Calculated properties

Calculations on rocksalt aluminum nitride with PBEsol+D3 yield a calculated minimum direct energy gap of 5.840 eV. Measurements on AlN (F-43m) find a smallest direct gap of 5.93 eV (film, spectroscopic ellipsometry).
Calculations on cubic rubidium fluorosilicate (Fm3̄m, No. 225) (+1% [111] uniaxial strain, lateral dimensions fixed) with HSE06@PBE yield a calculated band gap Eg of 9.52 eV.